Calculated properties

CoNiSi2(010) (Pmn21, #31), film thickness 10.3 Å by LDA -> work function 5.13 eV
monoclinic cobalt monogermanide(100), film thickness 11.6 Å by LDA -> work function 4.30 eV
Sc2In(11-20) (P63/mmc, #194), film thickness 7.6 Å by PBE+D2 -> work function 3.82 eV
L10-ordered MnGa(110), film thickness 5.8 Å by AM05 -> work function 4.35 eV
titanium hydride, (101) thin film, ~8 Å thick, outermost H replaced by Cl by PBE -> work function 3.82 eV
MnP-type iridium monosilicide(100), film thickness 13.9 Å by r²SCAN+SOC -> work function 5.07 eV; vs observed: IrSi (Pnma): work function = 5.08 eV (photoemission in UHV)
cobalt, (001) thin film, ~10 Å thick, outermost Co replaced by Ir by PBEsol -> work function 5.53 eV
RuNiAl2 (P4/mmm), (110) surface, 10.5 Å film by PBE -> work function 4.79 eV
Ta3Ga2, (100) thin film, approximately 10 Å thick by LDA -> work function 4.65 eV
gold(111), film thickness 11.8 Å by r²SCAN+D3(BJ) -> work function 5.14 eV; vs observed: work function = 5.3 eV (single crystal, (111) face)
L12 Cu3Pt(111), film thickness 10.6 Å by SCAN (remark: doubtful: the k-mesh, or the interpolation on it, may be too coarse) -> work function 5.12 eV
ReSTe(001) (F-43m, #216), film thickness 5.1 Å by PBE -> work function 4.75 eV
CaPd2As2, (100) thin film, ~9 Å thick, indexed on the ordered crystal's axes by PBEsol -> work function 4.17 eV
MnP-type nickel monosilicide(100) (Pnma, #62), film thickness 10.2 Å by r²SCAN+rVV10 -> work function 4.99 eV; vs observed: NiSi (Pnma): work function = 4.84 eV
ordered NbAs0.5P0.5(010) (Imm2, #44), film thickness 5.1 Å by PBE -> work function 4.39 eV
CsCl-type YAu(110), film thickness 5.1 Å by revPBE -> work function 3.14 eV